Simulation summary

When BaHgS2 in No. 166 is calculated with PBE, the calculated minimum direct band gap is 2.738 eV.

We ran SCAN on ZrPtSe4 in No. 10 and found that its calculated minimum direct band gap is 0.575 eV.

We ran r2SCAN on Pb2GeSiO8 in No. 82 (remark: doubtful) and found that its calculated minimum direct band gap is 0.423 eV.

We ran LDA on Cs2SnBr2I4 in No. 44 and found that its calculated minimum direct band gap is 0.345 eV. Experiment gives Cs2SnBr2I4 (alloy, Fm-3m) a band gap of 1.4 eV (film, from diffuse reflectance spectra).

When a sheet of Tl4O3 (+2% biaxial strain in its plane) is calculated with LDA, the calculated minimum direct band gap is 1.194 eV.

When Sn3Si5 in No. 215 (uniaxial strain ε = +1.2% along [111]) is calculated with B3LYP, the calculated minimum direct band gap is 1.732 eV.

We ran PBEsol on Pb6SeTe5 in P-3m1 (+2% uniaxial strain along [11-20]) and found that its calculated minimum direct band gap is 0.555 eV.

When Hf2As2S in No. 164 is calculated with HSE06@PBE, the calculated minimum direct band gap is 1.441 eV.